Computed values

Ba$_3$O$_9$Sn$_2$Zr (P4/mmm, #123) by DFT (PBE) → calculated direct gap E$_g$,dir 1.681 eV
AlAs$_3$Ga$_4$P$_2$ (I$\bar{4}$m2, #119) by DFT (PBEsol) → calculated direct gap E$_g$,dir 1.184 eV
Zn6SeS2Te3 (P31m) by HSE06@PBE → calculated direct gap E$_g$,dir 1.189 eV
Se$_4$Y$_2$Zn (I$\bar{4}$2m, #121) by DFT-LDA → calculated direct gap E$_g$,dir 1.617 eV
MgPbSSe (R3m), -2.4% biaxial strain in the (11-20) plane, other dimensions held by DFT (PBEsol) → calculated direct gap E$_g$,dir 0.955 eV
Ba$_2$O$_6$TiZr (P4mm, #99), +2% strain applied along the [100] axis by HSE03 → calculated direct gap E$_g$,dir 3.781 eV
4H-ZnS (P63mc), +1.6% biaxial strain in the (0001) plane by revPBE → calculated direct gap E$_g$,dir 2.021 eV [expt.: unstrained ZnS (4H, P63mc): band gap 3.85 eV]
CdSnO3 (R32) by DFT-LDA → calculated direct gap E$_g$,dir 0.619 eV [expt.: CdSnO3 (Pnma): optical gap 3.0 eV (at an unstated temperature)]
zinc-blende GaN (F-43m) by PBE+D3(BJ) → calculated direct gap E$_g$,dir 1.563 eV [expt.: band gap 3.24 eV (zincblende, 300 K, direct)]
Mo$_3$O$_{12}$W (Pm, #6), +1% strain applied along the [100] axis by HSE06 hybrid DFT → calculated direct gap E$_g$,dir 3.787 eV
W4S5Se3 (Cm), Cm order with 35% unlike pairs by HSE06@PBE → calculated direct gap E$_g$,dir 1.700 eV
AsGa$_3$P$_2$ (Imm2, #44) by HSE06 hybrid DFT → calculated direct gap E$_g$,dir 2.388 eV
rock-salt BaTe (Fm-3m), +2.4% uniaxial strain along [001], other dimensions held by GW (G₀W₀@PBE) → calculated direct gap E$_g$,dir 3.069 eV
BaHf$_2$O$_6$Sr (P4/mmm, #123) by HSE06@PBE → calculated direct gap E$_g$,dir 5.668 eV
O$_8$Si$_3$Ti (Cmmm, #65), -0.8% biaxial strain parallel to (100) by r2SCANh → calculated direct gap E$_g$,dir 3.284 eV
S$_3$Se$_3$Sn$_2$Ti (P3m1, #156) by optB88-vdW → calculated direct gap E$_g$,dir 0.370 eV
Rb₂O₆IBr (R3m, rhombohedral) by HSE06@PBE → calculated direct gap E$_g$,dir 4.632 eV
Cs$_2$O (R$\bar{3}$m, #166), -3% strain applied along the [1$\bar{1}$00] axis by DFT (PBE) → calculated direct gap E$_g$,dir 0.961 eV [expt.: unstrained Cs2O (R-3m): smallest direct gap 2.2 eV (powder, 4.2 K, optical absorption)]
Ba$_3$Cl$_5$I, atomically thin sheet, with the lattice vectors of Pb$_3$ICl$_5$ by HSE06@PBE → calculated direct gap E$_g$,dir 5.322 eV
O$_6$Sr$_2$TiZr (P4mm, #99) by PBE+rVV10L → calculated direct gap E$_g$,dir 2.253 eV
LaO$_3$Y (P3m1, #156), +3% strain applied along the [11$\bar{2}$0] axis by HSE06@PBE → calculated direct gap E$_g$,dir 6.248 eV
GeMg$_2$N$_4$Si (Pc, #7), +2.25% strain applied along the [100] axis by PBE0 → calculated direct gap E$_g$,dir 5.920 eV
CdMgS$_4$Zn$_2$ (P3m1, #156), (0001) biaxial strain, ε$_∥$ = +2%, ε$_⊥$ = 0 by HSE06 hybrid DFT → calculated direct gap E$_g$,dir 2.574 eV
half-Heusler FeSbTa by GLLB-SC → calculated direct gap E$_g$,dir 2.431 eV
O$_4$SiSn (P2, #3), +2.4% biaxial strain parallel to (010) by DFT (PBEsol) → calculated direct gap E$_g$,dir 2.103 eV
GeO$_6$Sr$_2$Zr (Pmm2, #25) by DFT (PBE) → calculated direct gap E$_g$,dir 2.220 eV
AlGaN$_2$ (P3m1, #156) by DFT (PBE) → calculated direct gap E$_g$,dir 2.687 eV
AlLuO$_7$Si$_2$ (C2/c, #15), with the lattice vectors of LuScSi$_2$O$_7$ by HSE06 hybrid DFT → calculated direct gap E$_g$,dir 5.637 eV
Ga$_2$SeTe$_3$Tl$_2$ (Fmm2, #42), +1.5% strain applied along the [100] axis by DFT (PBEsol) (remark: doubtful: the gap is so narrow that the bands may be crossed or inverted) → calculated direct gap E$_g$,dir 0.214 eV
c-O$_2$Zr by HSE06 hybrid DFT → calculated direct gap E$_g$,dir 5.441 eV [expt.: O2Zr (monoclinic, P21/c): smallest direct gap 5.3 eV (electron energy loss spectroscopy)]
proustite Ag$_3$AsS$_3$, +1.5% strain applied along the [0001] axis by HSE06@PBE → calculated direct gap E$_g$,dir 2.307 eV [expt.: unstrained Ag3AsS3 (R3c): smallest direct gap 2.17 eV (optical absorption)]
HfSn3O8 (Cmmm) by GW (G₀W₀@PBE) → calculated direct gap E$_g$,dir 2.073 eV